Calculated properties

[HSE06] Zn2Cd2Mg2SeS5 [P1]: E_form = -1.09 eV per atom
[mTASK] barium vanadium nickel phosphide BaVNiP2 [I-4m2], +1.6% (110) biaxial strain, out-of-plane dimension fixed: calculated band gap Eg = 0.00 eV
[HSE06] sodium lithium oxide NaLiO [F-43m]: average volume per atom = 11.3 Å3/atom
[r²SCAN] B2PAs [Pmc21], +2.4% (001) biaxial strain, out-of-plane dimension fixed: frequency of the lowest Γ-point optical mode (negative values denote imaginary frequencies) = 145.1 cm⁻¹
[sX-LDA] gadolinium scandium oxide Gd3ScO [Pm-3m] (remark: not the ground state): net magnetic moment μ = 4.97 μ_B/atom
[evGW0@r²SCAN] barium gold antimonide Ba2AuSb [Fm-3m]: calculated smallest valence-to-conduction band gap at the same k-point = 1.531 eV
[r²SCAN] lithium silver fluoride LiAgF2 [P63/mmc]: crystallographic density Dx = 5.821 g/cm3, mean nearest-neighbour (NN) spacing = 2.139 Å, unit-cell parameter a = 2.965 Å, unit cell dimension c = 11.45 Å, ⟨dNN⟩ (Li site, 6-fold coordination) = 2.031 Å
[HSE06] strontium tin lead bromide Sr2SnPbBr8 [C2/m] (remark: doubtful: it includes the strain energy of another functional's geometry): mixing enthalpy with respect to P2/m SrSnBr4 and P2/m SrPbBr4 = 0.076 meV atom⁻¹
[PBEsol] ZnN6 [C2]: average volume per atom = 14.1 Å3/atom
[vdW-DF-C09] Sr2Au [Pnnm]: average volume per atom = 39.1 Å3/atom
[MACE-MPA-0 (machine-learned potential)] Na2AgRbSeS [Imm2]: E_form = -0.68 eV per atom
[RS-DDH] barium metaniobate [C2/m]: calculated smallest valence-to-conduction band gap at the same k-point = 5.890 eV; vs expt.: BaNb2O6 (C2221): band gap 3.84 eV (powder, diffuse reflectance)
[r²SCAN+SOC] TiTa2Mo3 intermetallic [P4/mmm]: average volume per atom = 16.3 Å3/atom
[r²SCAN+rVV10] Al3AsSb2 [I-4m2], -1.5% uniaxial strain along [001]: energy relative to the unstrained structure = 1.192 meV atom⁻¹, uniaxial stress (tension positive) = -0.921 GPa
[PBEsol] BeZnSnPbSb4 [I-4]: E_form = 0.07 eV per atom
[r²SCAN+D3(BJ)] ScSbSeTe2 [C2/m]: direction-averaged hole mass mh (harmonic mean) = 0.398 m_e